Calculated properties

| compound | space group | system | experiment | theory | V/N [Å³ per atom] |
|---|---|---|---|---|---|
| niobium diselenide | P63/mmc | +3% uniaxial strain along [1-100] | unstrained NbSe2 (P-6m2): volume = 21.56 Å³/atom (diffraction) | r²SCAN+D3(BJ) | 22.0 |
| TaCrIr6 | P4/mmm | - | - | r²SCAN | 14.4 |
| In2Ga4P3Sb3 | P3m1 | - | - | PET-OMAD-S (machine-learned potential) | 25.9 |
| Sc3Sn | Pm-3m | - | - | TM | 22.4 |